Task: estimate the r²SCAN result for tetragonal Ca8AgPd3 (No. 89).
Answer: average volume per atom 28 Å³/atom

When SrZnO2 (Pnma) is measured, the volume is 13.90 Å³/atom (diffraction).
Task: estimate the r²SCAN result for orthorhombic SrZnO2 (No. 62).
Answer: average volume per atom 14 Å³/atom

Q: What does r²SCAN give for MgHfPd2 (Fm-3m)?
A: The average volume per atom is 17 Å³/atom.

Q: What does AM05 give for wurtzite AlP (P63mc)?
A: The average volume per atom is 20 Å³/atom.